Computed values

Task: estimate the r2SCAN result for Ta2NbWRu2 (Cmmm) (+1.5% uniaxial strain along [001]).
Answer: minimum optical phonon frequency ω<sub>min</sub> at the Γ point (imaginary modes negative) 99.80 cm^-1

Task: estimate the r2SCAN result for ZrTi2Ni3Si3 (P3m1) (+3% biaxial strain in the (0001) plane, other dimensions held) (remark: doubtful).
Answer: ⟨ε<sub>∞</sub>⟩ 19.75 and n<sub>∞</sub> (orientational average) 4.444

Q: What does r2SCAN give for ilmenite-type NbLiO<sub>3</sub> (+1% (0001) biaxial strain)?
A: The strain energy per atom is 2.255 meV atom⁻¹ and the average in-plane normal stress (+ tensile, − compressive) is 3.194 GPa.

Q: What does LDA give for ZnCuY<sub>2</sub>As<sub>2</sub>O<sub>2</sub> (P-4m2, no. 115)?
A: The E<sub>form</sub> is -2.0 eV per atom.

Task: estimate the HISS result for Cs<sub>5</sub>H<sub>4</sub>F (C2/m, no. 12).
Answer: computed smallest direct gap 3.998 eV

Q: What does PBEsol give for MgRbAsBr<sub>5</sub>Cl (P1, no. 1)?
A: The G<sub>H</sub> is 6.20 GPa, the Hill-averaged Young's modulus is 16.28 GPa, the ω<sub>max</sub>(Γ) of the simulation cell is 285.5 cm^-1, the formation energy referenced to the P312 phases of RbMgAsCl<sub>6</sub> and RbMgAsBr<sub>6</sub> is -0.247 meV atom⁻¹, the Poisson's ratio (Voigt–Reuss–Hill average) is 0.314 and the longitudinal wave velocity of the polycrystalline aggregate is 2.587 km s⁻¹.

Task: estimate the LDA result for Sc2B (P-3m1) (on the lattice of Sc2C).
Answer: D(E) averaged from about 0.2 eV below to about 0.2 eV above E<sub>F</sub> 1.392 states/eV per atom and average Fermi velocity 2.201 10⁵ m/s

Q: What does HISS give for manganese nitride (Mn<sub>2</sub>N) (P6<sub>3</sub>/mmc, no. 194) (pressure: 2 GPa)?
A: The minimum optical phonon frequency ω<sub>min</sub> at the Γ point (imaginary modes negative) is 144.6 cm^-1.

Task: estimate the r2SCAN+D3(BJ) result for Ag<sub>2</sub>TeBr<sub>6</sub> (R-3, no. 148).
Answer: computed band gap E<sub>g</sub> 2.2 eV

Q: What does PBEsol give for Cs<sub>5</sub>HBr<sub>3</sub>F (Cm, no. 8)?
A: The E<sub>form</sub> is -1.7 eV per atom.

Task: estimate the r2SCAN result for TlKSeS (Ima2, no. 46) (under uniaxial strain of +2.25% in the [010] direction).
Answer: minimum optical phonon frequency ω<sub>min</sub> at the Γ point (imaginary modes negative) 41.29 cm^-1, ⟨ε<sub>∞</sub>⟩ 5.905 and n<sub>∞</sub> (orientational average) 2.430

Q: What does r2SCAN give for Al2SeSTe (Cc) (remark: doubtful)?
A: The hole effective mass (harmonic mean over directions) is 1.699 m0.

Task: estimate the MN12-SX result for Rb<sub>3</sub>ICl<sub>2</sub>F<sub>6</sub> (C2/m, no. 12).
Answer: computed band gap E<sub>g</sub> 4.3 eV

Task: estimate the r2SCAN result for CsRbBr2 (R-3m) (at 3 GPa).
Answer: atomic volume 39 Å³ per atom

Task: estimate the PBEsol result for calcium vanadium oxide (CaV<sub>2</sub>O<sub>6</sub>) (C2/m, no. 12) (remark: doubtful).
Answer: a-axis length 10.33 Å and lattice angle β of the conventional cell 102.5 deg
In the lab, it shows a = 10.063, b = 3.674, c = 7.04 Å (powder, synchrotron X-ray diffraction, on the paper's own axes).

Task: estimate the r2SCAN result for CuAu-type InCuS<sub>2</sub> (+2% (100) biaxial strain).
Answer: c-axis lattice parameter 5.598 Å, ρ<sub>calc</sub> 4.631 g/cm^3, mean NN distance 2.375 Å, shortest bond length from S to its first coordination sphere 2.330 Å, largest S–ligand distance in the first coordination shell 2.513 Å and strain perpendicular to the (100) plane -1.529 %
Measurements on unstrained InCuS2 (chalcopyrite, I-42d) find a density of 4.75 g/cm³. Measurements on unstrained InCuS2 (P-4m2) find a = 3.932, c = 5.498 Å (single crystal, single-crystal X-ray diffraction).